Computed values

At the r²SCAN+rVV10 level, AlBP2 (I-42d) shows a volume of 15.6 Å³/atom. According to r²SCANh, GaMnCsF7 (C2) has a volume of 14.8 Å³/atom. At the r²SCAN+U level, WNpO6 (Pc) shows a volume of 15.0 Å³/atom. According to r²SCAN+U, GeV2O4 (Fd-3m) has a volume of 10.7 Å³/atom. According to DFT-r2SCAN, Ta4NiAl (I422) has a volume of 16.3 Å³/atom. At the DFT-r2SCAN level, VGe (Cmcm) (no spin) shows a volume of 16.1 Å³/atom. At the DFT-r2SCAN level, Y3C2 (P-3m1) shows a volume of 21.3 Å³/atom. At the DFT-r2SCAN level, RuRe6C (P-6m2) shows a volume of 13.4 Å³/atom. According to DFT-r2SCAN, Nb2O5 (niobium pentoxide) (P21/c) has a volume of 12.5 Å³/atom. Experiment gives Nb2O5 (C2/c) a volume of 11.91 Å³/atom (diffraction). According to DFT-r2SCAN, TiPbRa2O6 (P4mm) has a volume of 15.0 Å³/atom. At the DFT-r2SCAN level, Ti4CN3 (R-3m) shows a volume of 9.6 Å³/atom. At the DFT-r2SCAN level, ZnSnF6 (R-3) shows a volume of 13.3 Å³/atom. Measurements on ZnSnF6 (R-3) find a volume of 13.55 Å³/atom (diffraction). According to DFT-PBEsol, Os3Ti2Sc (P4/mmm) has a volume of 14.9 Å³/atom. According to DFT-r2SCAN, Au2Pd5O8 (Immm) has a volume of 13.0 Å³/atom. According to DFT-HSE06, BeSnP2 (I-42d) has a volume of 19.7 Å³/atom. According to r²SCAN+rVV10, In2Pt3Sb (C2/c) has a volume of 20.1 Å³/atom.